r²SCAN shifted to the HSE06 gap gives LiGeTaO5 (P21/c) a long-wavelength refractive index of 1.86, an optical permittivity ε_opt of 3.45, an optical constant n at 589 nm of 1.89, a static electronic birefringence of 0.080, an optical birefringence at 589 nm of 0.088 and an Abbe number (νd) of 37. r²SCAN shifted to the HSE06 gap gives Cu2MgTiSe4 (I-42m) a long-wavelength refractive index of 2.86, an optical permittivity ε_opt of 8.18, an optical constant n at 589 nm of 3.67, a static electronic birefringence of 0.244, an optical birefringence at 589 nm of 0.632 and a photon energy hν at the 1 per micron onset of direct absorption of 1.84 eV. r²SCAN shifted to the HSE06 gap gives Ca3NpN4 (I4/mmm) a long-wavelength refractive index of 2.51, an optical permittivity ε_opt of 6.29, an optical constant n at 589 nm of 2.69, a static electronic birefringence of 0.008, an optical birefringence at 589 nm of 0.115 and a photon energy hν at the 1 per micron onset of direct absorption of 3.10 eV. r²SCAN+rVV10 shifted to the HSE06 gap predicts that Ba1 Ca1 Hg1 Sb2 (Cmc2_1, no. 36) has a long-wavelength refractive index of 3.55, an optical permittivity ε_opt of 12.6, an optical constant n at 589 nm of 4.64, a static electronic birefringence of 0.090, an optical birefringence at 589 nm of 0.106 and a photon energy hν at the 1 per micron onset of direct absorption of 0.86 eV. r²SCAN+U shifted to the HSE06 gap gives Ba2LaCu2CoO7 (Pmmm) a long-wavelength refractive index of 2.55, an optical permittivity ε_opt of 6.53, an optical constant n at 589 nm of 3.51, a static electronic birefringence of 0.240, an optical birefringence at 589 nm of 0.396 and a photon energy hν at the 1 per micron onset of direct absorption of 1.98 eV. r²SCAN+U shifted to the HSE06 gap gives O14 P4 Tl1 V2 (P-1, no. 2) a long-wavelength refractive index of 1.91, an optical permittivity ε_opt of 3.64, an optical constant n at 589 nm of 1.66, a static electronic birefringence of 0.077, an optical birefringence at 589 nm of 0.282 and a photon energy hν at the 1 per micron onset of direct absorption of 1.75 eV. r²SCAN+U shifted to the HSE06 gap predicts that O8 P2 Ra1 V1 (C2/m, no. 12) has a long-wavelength refractive index of 1.81, an optical permittivity ε_opt of 3.27, an optical constant n at 589 nm of 1.86, a static electronic birefringence of 0.126, an optical birefringence at 589 nm of 0.156 and an Abbe number (νd) of 22. r²SCAN+rVV10 shifted to the HSE06 gap gives C2H3KN4O4 (P2_1/c, no. 14) a long-wavelength refractive index of 1.82, an optical permittivity ε_opt of 3.31, an optical constant n at 589 nm of 1.91, a static electronic birefringence of 0.165, an optical birefringence at 589 nm of 0.229 and an Abbe number (νd) of 10. r²SCAN+rVV10 shifted to the HSE06 gap gives C12H15BrN2O2 (P21/m) a long-wavelength refractive index of 1.75, an optical permittivity ε_opt of 3.07, an optical constant n at 589 nm of 1.79, a static electronic birefringence of 0.271, an optical birefringence at 589 nm of 0.309 and an Abbe number (νd) of 30. r²SCAN+rVV10 shifted to the HSE06 gap gives As1 N1 Sr3 (C2/m, no. 12) a long-wavelength refractive index of 2.81, an optical permittivity ε_opt of 7.88, an optical constant n at 589 nm of 3.27, a static electronic birefringence of 0.425, an optical birefringence at 589 nm of 0.542 and a photon energy hν at the 1 per micron onset of direct absorption of 1.26 eV. r²SCAN shifted to the HSE06 gap gives Ag3 Am1 F7 (Cm, no. 8) a long-wavelength refractive index of 1.89, an optical permittivity ε_opt of 3.59, an optical constant n at 589 nm of 2.13, a static electronic birefringence of 0.223, an optical birefringence at 589 nm of 0.282 and a photon energy hν at the 1 per micron onset of direct absorption of 1.66 eV. r²SCAN shifted to the HSE06 gap gives F12 K4 Pd1 Zn3 (Im-3m, no. 229) a long-wavelength refractive index of 1.52, an optical permittivity ε_opt of 2.31, an optical constant n at 589 nm of 1.54, an Abbe number (νd) of 47, a photon energy hν at the 1 per micron onset of direct absorption of 4.01 eV and a theoretical absorption onset energy minus bandgap of 0.10 eV. r²SCAN+rVV10 shifted to the HSE06 gap predicts that Hg3BeTe4 (P-43m) has a long-wavelength refractive index of 3.23, an optical permittivity ε_opt of 10.4, an optical constant n at 589 nm of 4.01, a photon energy hν at the 1 per micron onset of direct absorption of 0.96 eV, a theoretical absorption onset energy minus bandgap of 0.03 eV and a photon energy hν at the 10 per micron onset of direct absorption of 2.06 eV. r²SCAN+U+rVV10 shifted to the HSE06 gap predicts that F3 Fe1 (C2/m, no. 12) has a long-wavelength refractive index of 1.55, an optical permittivity ε_opt of 2.40, an optical constant n at 589 nm of 1.57, a static electronic birefringence of 0.075, an optical birefringence at 589 nm of 0.081 and an Abbe number (νd) of 36. In experiments on F3 Fe1 (rhombohedral, R-3c), the refractive index is 1.54 (single crystal, at 525 nm). r²SCAN shifted to the HSE06 gap predicts that RbTiSbO4 (P21/m) has a long-wavelength refractive index of 1.90, an optical permittivity ε_opt of 3.59, an optical constant n at 589 nm of 1.95, a static electronic birefringence of 0.122, an optical birefringence at 589 nm of 0.141 and an Abbe number (νd) of 21. r²SCAN shifted to the HSE06 gap predicts that Ag2 Mo1 O4 (Cm, no. 8) has a long-wavelength refractive index of 2.25, an optical permittivity ε_opt of 5.07, an optical constant n at 589 nm of 2.35, a static electronic birefringence of 0.109, an optical birefringence at 589 nm of 0.134 and an Abbe number (νd) of 16. r²SCAN+rVV10 shifted to the HSE06 gap predicts that Cs2KUSe4 (P2/m) has a long-wavelength refractive index of 2.24, an optical permittivity ε_opt of 5.03, an optical constant n at 589 nm of 2.47, a static electronic birefringence of 0.255, an optical birefringence at 589 nm of 0.383 and a photon energy hν at the 1 per micron onset of direct absorption of 1.95 eV. r²SCAN+rVV10 shifted to the HSE06 gap gives Cl6 Ge1 Rb2 Zn1 (R-3, no. 148) a long-wavelength refractive index of 1.97, an optical permittivity ε_opt of 3.89, an optical constant n at 589 nm of 2.06, a static electronic birefringence of 0.003, an optical birefringence at 589 nm of 0.003 and an Abbe number (νd) of 13. r²SCAN+U shifted to the HSE06 gap predicts that Ca1 O12 P3 Sn1 Ti1 (R3c, no. 161) has a long-wavelength refractive index of 1.66, an optical permittivity ε_opt of 2.77, an optical constant n at 589 nm of 1.68, a static electronic birefringence of 0.032, an optical birefringence at 589 nm of 0.033 and a photon energy hν at the 1 per micron onset of direct absorption of 2.95 eV. r²SCAN+rVV10 shifted to the HSE06 gap gives C32H24N6O2 (P-1, no. 2) a long-wavelength refractive index of 1.88, an optical permittivity ε_opt of 3.52, an optical constant n at 589 nm of 1.95, a static electronic birefringence of 0.516, an optical birefringence at 589 nm of 0.602 and an Abbe number (νd) of 15. r²SCAN+rVV10 shifted to the HSE06 gap predicts that Ge1 Sr2 Te4 (P2_1/m, no. 11) has a long-wavelength refractive index of 2.78, an optical permittivity ε_opt of 7.74, an optical constant n at 589 nm of 3.19, a static electronic birefringence of 0.093, an optical birefringence at 589 nm of 0.296 and a photon energy hν at the 1 per micron onset of direct absorption of 1.14 eV. r²SCAN shifted to the HSE06 gap predicts that LiAmF4 (I41/a) has a long-wavelength refractive index of 1.54, an optical permittivity ε_opt of 2.36, an optical constant n at 589 nm of 1.55, a static electronic birefringence of 0.021, an optical birefringence at 589 nm of 0.022 and an Abbe number (νd) of 85. r²SCAN+rVV10 shifted to the HSE06 gap gives Al4 La12 Mn3 Se28 (P1, no. 1) a long-wavelength refractive index of 2.90, an optical permittivity ε_opt of 8.38, an optical constant n at 589 nm of 2.90, a static electronic birefringence of 0.119, an optical birefringence at 589 nm of 0.091 and a photon energy hν at the 1 per micron onset of direct absorption of 0.73 eV. r²SCAN shifted to the HSE06 gap predicts that Mg3 N2 (P6_3/mmc, no. 194) has a long-wavelength refractive index of 2.14, an optical permittivity ε_opt of 4.56, an optical constant n at 589 nm of 2.25, a static electronic birefringence of 0.135, an optical birefringence at 589 nm of 0.149 and a photon energy hν at the 1 per micron onset of direct absorption of 2.56 eV. In experiments on Mg3 N2 (Ia-3), the refractive index is 2.3 (film, at 886 nm, spectroscopic ellipsometry). r²SCAN shifted to the HSE06 gap predicts that AcCuZnP2 (P3m1) has a long-wavelength refractive index of 3.66, an optical permittivity ε_opt of 13.4, an optical constant n at 589 nm of 4.40, a static electronic birefringence of 0.139, an optical birefringence at 589 nm of 0.196 and a photon energy hν at the 1 per micron onset of direct absorption of 1.45 eV. r²SCAN+rVV10 shifted to the HSE06 gap predicts that Ce1 S1 Te1 Tl1 (R3m, no. 160) has a long-wavelength refractive index of 2.50, an optical permittivity ε_opt of 6.26, an optical constant n at 589 nm of 2.63, a static electronic birefringence of 0.017, an optical birefringence at 589 nm of 0.013 and a photon energy hν at the 1 per micron onset of direct absorption of 2.74 eV. r²SCAN+rVV10 shifted to the HSE06 gap predicts that Al1 In1 Se3 (P6_1, no. 169) has a long-wavelength refractive index of 2.52, an optical permittivity ε_opt of 6.33, an optical constant n at 589 nm of 2.71, a static electronic birefringence of 0.019, an optical birefringence at 589 nm of 0.029 and a photon energy hν at the 1 per micron onset of direct absorption of 2.82 eV. r²SCAN+rVV10 shifted to the HSE06 gap predicts that At1 Br1 F2 Ra2 (P4mm, no. 99) has a long-wavelength refractive index of 1.88, an optical permittivity ε_opt of 3.53, an optical constant n at 589 nm of 1.92, a static electronic birefringence of 0.015, an optical birefringence at 589 nm of 0.017 and an Abbe number (νd) of 30. r²SCAN+U+rVV10 shifted to the HSE06 gap predicts that Br8 K1 Mn2 Sn1 (P-3, no. 147) has a long-wavelength refractive index of 2.08, an optical permittivity ε_opt of 4.31, an optical constant n at 589 nm of 1.98, a static electronic birefringence of 0.086, an optical birefringence at 589 nm of 0.582 and a photon energy hν at the 1 per micron onset of direct absorption of 1.49 eV. r²SCAN shifted to the HSE06 gap + SOC gives Bi2 Mo1 O6 (I-42m, no. 121) a long-wavelength refractive index of 2.39, an optical permittivity ε_opt of 5.69, an optical constant n at 589 nm of 2.52, a static electronic birefringence of 0.050, an optical birefringence at 589 nm of 0.074 and an Abbe number (νd) of 13. r²SCAN+U shifted to the HSE06 gap predicts that Na4NiPd3O8 (C2/m) has a long-wavelength refractive index of 2.48, an optical permittivity ε_opt of 6.13, an optical constant n at 589 nm of 2.67, a static electronic birefringence of 0.532, an optical birefringence at 589 nm of 0.871 and a photon energy hν at the 1 per micron onset of direct absorption of 1.83 eV. r²SCAN shifted to the HSE06 gap predicts that B1 Bi1 O3 (P2/c, no. 13) has a long-wavelength refractive index of 2.07, an optical permittivity ε_opt of 4.30, an optical constant n at 589 nm of 2.14, a static electronic birefringence of 0.124, an optical birefringence at 589 nm of 0.138 and an Abbe number (νd) of 25.